Calculated properties

PtTa$_{5}$ [C2/m, monoclinic]; EAM (force field); volume: 18 Å³/atom
montroydite (mercury monoxide) [Pnma, orthorhombic]; PET-MAD-S 1.6+D3(BJ) (machine-learned potential); volume: 16 Å³/atom; vs measured: volume = 16.07 Å³/atom (diffraction)